Computed values

r²SCAN gives cubic TiNiSi (space group #216) a calculated smallest direct gap of 1.574 eV.
GGA-PBEsol gives NiAs-type chromium(II) telluride ((11-20) biaxial strain, ε = -1.2%) a lattice constant a of 4.001 Å, a lattice constant c of 5.857 Å, a density of 7.283 g/cm³, a mean distance to the nearest neighbour of 2.735 Å, a shortest distance from Cr to its first shell of neighbours of 2.735 Å and a longest distance from Cr to its first shell of neighbours of 2.928 Å. Measurements on unstrained CrTe (NiAs type, P63/mmc) find a = 3.981, c = 6.211 Å.
HSE gives trigonal ordered PbS0.5Se0.25Te0.25 (space group #156) a calculated smallest direct gap of 1.607 eV.
GGA-PBE gives fcc nickel (ISPIN = 1) a volume of 10.8 Å³/atom. Measurements on Ni (Fm-3m) find a volume of 10.94 Å³/atom (diffraction).
GGA-PBEsol gives tetragonal manganese(II) niobate (space group #136) (ε_[110] = -0.8%, uniaxial) a largest spin moment on one atom of 3.807 μB, an energy relative to the unstrained cell of 0.721 meV/atom and a uniaxial stress, positive in tension of -2.415 GPa.
SevenNet-0 (machine-learned potential) gives Li2NbBiO6 (space group R3) a shear modulus (Hill average) of 23.38 GPa, a Young's modulus (Hill average) of 62.54 GPa, an elastic constant C11 of 143.8 GPa, an elastic constant C12 of 72.60 GPa, an elastic constant C13 of 21.78 GPa and an elastic constant C33 of 91.01 GPa.
PET-OMAD-S (machine-learned potential) predicts that monoclinic TaMo5 (space group #10) has a bulk modulus of 246 GPa.
PBE+D3(BJ) gives tetragonal zirconium silicon telluride (space group #129) ((100) biaxial strain, ε = +0.5%) a lowest optical phonon at the zone centre (negative if imaginary) of 89.60 cm⁻¹.
DFT-LDA predicts that trigonal VSnSe4 (space group #164) (ε_[11-20] = +1.5%, uniaxial) has a density of states within about 0.2 eV of the Fermi level of 0.472 states/eV per atom, a spin polarisation near the Fermi level of 65.48 % and a largest spin moment on one atom of 1.198 μB.
MEAM (force field) gives tetragonal Ni3Cu (space group #139) (uniaxial [110] strain of +3%, laterally clamped) an energy relative to the unstrained cell of 8.677 meV/atom and a uniaxial stress, positive in tension of 7.885 GPa.
GGA-PBEsol predicts that Mo3InSe3 (space group P63/m) (-1% biaxial strain in the (0001) plane) has an energy relative to the unstrained cell of 1.010 meV/atom and a mean in-plane stress, positive in tension of -0.597 GPa.
r²SCAN gives monoclinic ordered Si0.25Ge1.75Mo (space group #6) ((001) biaxial strain, ε = +4.5%) a density of states within about 0.4 eV of the Fermi level of 0.156 states/eV per atom, an energy relative to the unstrained cell of 61.92 meV/atom and a mean in-plane stress, positive in tension of 13.21 GPa.